1. orthorhombic TaPd₂ (Immm, No. 71), In-for-Ta substitution, 1 in 9: GGA-PBEsol DOS near E_F (about ±0.4 eV) 0.586 states/eV per atom
2. rhombohedral Cr₂Se₃, Co-for-Cr substitution (site 2 of 3), 25% Co: GGA-PBEsol DOS near E_F (about ±0.4 eV) 0.570 states/eV per atom, spin polarisation near the Fermi level 41.13 %, total magnetization of the cell 9.027 μ_B, maximum spin magnetic moment on a single atom 2.777 μ_B
3. VPd12 (Im-3): HSE06 hybrid DFT DOS near E_F (about ±0.4 eV) 0.824 states/eV per atom
4. orthorhombic Pt₂Cu₅Zn (Pbam, No. 55): r2SCAN meta-GGA DOS near E_F (about ±0.4 eV) 0.239 states/eV per atom
5. orthorhombic Au₄In₂SnSb (Pmm2, No. 25): r²SCAN+D3(BJ)-ATM DOS near E_F (about ±0.4 eV) 0.359 states/eV per atom
6. 1T-ZrTe₂, Ca-for-Zr substitution, 1 in 9: HSE06 hybrid DFT (remark: doubtful) DOS near E_F (about ±0.4 eV) 0.212 states/eV per atom
7. trigonal Hf₃TiSe₅Te₃ (P3m1, No. 156): rev-vdW-DF2 DOS near E_F (about ±0.4 eV) 0.315 states/eV per atom
8. C1b MnPtSn: optB88-vdW DOS near E_F (about ±0.4 eV) 0.627 states/eV per atom, spin polarisation near the Fermi level -18.52 %, maximum spin magnetic moment on a single atom 3.685 μ_B [expt.: ordered moment = 3.52 μB (cubic half-Heusler, for Mn, 2 K, powder neutron diffraction)]
9. orthorhombic V₅Ni (Cmmm, No. 65): GGA-PBEsol DOS near E_F (about ±0.4 eV) 1.207 states/eV per atom
10. tetragonal MnFe₂Rh₉ (P4/mmm, No. 123), neutral Fe-site vacancy, 48-atom cell: GGA-PBEsol (remark: not the ground state) DOS near E_F (about ±0.4 eV) 1.258 states/eV per atom, spin polarisation near the Fermi level 26.78 %, maximum spin magnetic moment on a single atom 2.881 μ_B
11. K2IrBr6 (Fm-3m), neutral K interstitial, 36-atom cell: DFT-LDA DOS near E_F (about ±0.4 eV) 0.683 states/eV per atom
12. tetragonal YRu₄Sn₆ (I4̄2m, No. 121), In-for-Sn substitution (site 1 of 2), 1 in 18: GGA-PBEsol DOS near E_F (about ±0.4 eV) 0.663 states/eV per atom
13. hexagonal BaCuBi (P6̄m2, No. 187), Cd-for-Cu substitution, 1 in 8: DFT-LDA DOS near E_F (about ±0.4 eV) 0.413 states/eV per atom
14. GdOs2Si2 (I4/mmm), Ru substituting for Os, 1 in 10: r2SCAN meta-GGA DOS near E_F (about ±0.4 eV) 0.529 states/eV per atom, spin polarisation near the Fermi level -4.94 %, total magnetization of the cell 35.85 μ_B, maximum spin magnetic moment on a single atom 6.821 μ_B
15. orthorhombic Co₃Pt₅ (Cmmm, No. 65): r²SCAN+rVV10 DOS near E_F (about ±0.4 eV) 0.746 states/eV per atom, spin polarisation near the Fermi level -39.61 %, maximum spin magnetic moment on a single atom 2.238 μ_B
16. hexagonal Ru₂B₃ (P6₃/mmc, No. 194), Os-for-Ru substitution, 1 in 16: r2SCAN meta-GGA DOS near E_F (about ±0.4 eV) 0.192 states/eV per atom
17. Ni4AuAgIn6 (P2/m), neutral Au-on-In antisite (next to 1 Ag, 1 Au, 3 In and 4 Ni), 36-atom cell: r2SCAN meta-GGA DOS near E_F (about ±0.4 eV) 0.465 states/eV per atom
18. D03 Fe₃Ge, Be-for-Fe substitution (next to 4 Fe and 4 Ge), 1 in 24: r²SCAN+rVV10 DOS near E_F (about ±0.4 eV) 0.676 states/eV per atom, spin polarisation near the Fermi level -44.67 %, total magnetization of the cell 54.7 μ_B, maximum spin magnetic moment on a single atom 2.724 μ_B
19. trigonal ordered Ta₀.₅Nb₀.₅N (P3m1, No. 156), Sn-for-Nb substitution (site 1 of 4), 25% Sn: r²SCAN+SOC DOS near E_F (about ±0.4 eV) 0.329 states/eV per atom
20. orthorhombic CuMo₇N₈ (Aem2, No. 39), middle pair: vdW-DF3-opt1 (remark: doubtful: the cells may differ in a second way, such as a distortion that only some of them made, so their differences needn't come from the stated change) DOS near E_F (about ±0.4 eV) 0.395 states/eV per atom
21. tetragonal LaRhPdGa₂ (I4̄m2, No. 119), Ge-for-Ga substitution, 1 in 10: GGA-PBEsol DOS near E_F (about ±0.4 eV) 0.611 states/eV per atom
22. monoclinic Si₅C (Cm, No. 8), Sb-for-Si substitution (site 3 of 10), 1 in 30: DFT-LDA DOS near E_F (about ±0.4 eV) 0.118 states/eV per atom
23. orthorhombic Hf₅CdSi₄ (Imma, No. 74), far pair: GGA-PBEsol DOS near E_F (about ±0.4 eV) 0.532 states/eV per atom, pair association energy (negative favors association) 0.409 eV
24. orthorhombic Mg₃RuPd₂In₂Ge (Amm2, No. 38): GGA-PBEsol DOS near E_F (about ±0.4 eV) 0.392 states/eV per atom, modulus of rigidity (Hill average) 39.90 GPa, E_VRH 105.6 GPa, Γ-point frequency of the computational cell's topmost phonon branch 273.3 1/cm, mixing enthalpy with respect to P6̄2m Mg₃RuPd₂Ge₃ and P6̄2m Mg₃RuPd₂In₃ -11.79 meV/atom, ν_VRH 0.324
25. monoclinic EuSeS (Cm, No. 8): SOGGA DOS near E_F (about ±0.4 eV) 1.597 states/eV per atom, spin polarisation near the Fermi level 90.68 %, maximum spin magnetic moment on a single atom 6.268 μ_B
26. monoclinic ScIBr (P2₁/m, No. 11), S-for-Br substitution, 1 in 8: HSE06+D3(BJ) (remark: doubtful: the cells may differ in a second way, such as a distortion that only some of them made, so their differences needn't come from the stated change) DOS near E_F (about ±0.4 eV) 0.316 states/eV per atom
27. C38-type MnAlGe, Ti-for-Mn substitution, 1 in 8: DFT-LDA DOS near E_F (about ±0.4 eV) 0.415 states/eV per atom, spin polarisation near the Fermi level 14.33 %, total magnetization of the cell 16 μ_B, maximum spin magnetic moment on a single atom 2.568 μ_B
28. ScNb2Al (P4/mmm), Zr substituting for Sc, 1 in 8: BEEF-vdW DOS near E_F (about ±0.4 eV) 0.905 states/eV per atom
29. monoclinic Sc₃AsTe₃ (P2₁/m, No. 11), neutral Sc-site vacancy (next to 1 As and 5 Te), 28-atom cell: r²SCAN+D3(BJ) DOS near E_F (about ±0.4 eV) 0.322 states/eV per atom
30. trigonal HfZrBiSb (P3̄m1, No. 164): r2SCAN meta-GGA DOS near E_F (about ±0.4 eV) 0.392 states/eV per atom
31. hexagonal Y₅Ge₃O (P6₃/mcm, No. 193), N-for-O substitution, 1 in 4: GGA-PBEsol DOS near E_F (about ±0.4 eV) 0.364 states/eV per atom
32. Ag2MnAlS4 (I-4), neutral Ag vacancy (site 1 of 2), 32-atom cell: MS-PBEl (remark: doubtful: the average over energy may be far from the value at the Fermi level itself, and can even change the other way) DOS near E_F (about ±0.4 eV) 0.375 states/eV per atom